[HSE06] monoclinic BaSrIn4O8 [Pm]: computed band gap = 3.61 eV
[HISS] Cu2Al, (001) film, about 11 Å thick: computed band gap = 0.00 eV
[HSE06] trigonal AgAlSe2 (silver aluminium diselenide) [P3m1], (11-20)-oriented surface, t_film = 3.7 Å (remark: doubtful: the cells may differ in a second way, such as a distortion that only some of them made, so their differences needn't come from the stated change): computed band gap = 3.41 eV [experimental value: bulk AgAlSe2 (I-42d): band gap = 2.7 eV (powder, diffuse reflectance)]
[r²SCAN] orthorhombic YScInN3 [Pmmn], (010)-oriented surface, t_film = 4.7 Å: computed band gap = 1.77 eV
[HSE06] monoclinic BaAuSbSe3 [P2_1/m]: computed band gap = 0.00 eV
[r²SCAN] Rb4Li4SeSTe2 [I4mm]: computed band gap = 2.82 eV
[HISS] cubic Mn6GeSi [Pm-3]: computed band gap = 0.00 eV
[PBEsol] monoclinic CoPtSi2 [P2_1], (001)-oriented surface, t_film = 14.1 Å: computed band gap = 0.00 eV
[HSE06] tetragonal Ti4RhAg [P4/mmm]: computed band gap = 0.00 eV
[HSE06] monoclinic Ge2Si [C2], (100)-oriented surface, H-terminated 8.3 Å slab: computed band gap = 2.29 eV
[HSE06] TiNbWAl [P4mm]: computed band gap = 0.00 eV
[r2SCAN+D3(BJ)-ATM] NbMo2Se6 [Cm], sheet, 1 layer: computed band gap = 0.00 eV
[r2SCAN+D3(BJ)] hexagonal NbTe2 (niobium(IV) telluride) [P-6m2]: computed band gap = 0.00 eV [experimental value: NbTe2 (C2/m): band gap = 0 eV (a metal, no gap)]
[PBEsol] rhombohedral MgSc4AgZn2 [R-3m], (11-20)-oriented surface, t_film = 11.9 Å: computed band gap = 0.00 eV
[PBEsol] hexagonal HfZrN2 [P-6m2], (11-20)-oriented surface, t_film = 4.7 Å: computed band gap = 0.00 eV
[HISS+SOC] WNiAl [Cmmm], (010) surface, 14.7 Å film: computed band gap = 0.00 eV